Computed values

scheelite hafnium germanate by B3LYP → cell volume per atom 10.6 Å³ per atom; vs lab value: volume 10.34 Å³/atom (diffraction)
iridarsenite (IrAs2) in P21/c by DFT (PBE) → cell volume per atom 18.1 Å³ per atom; vs lab value: volume 17.34 Å³/atom (diffraction)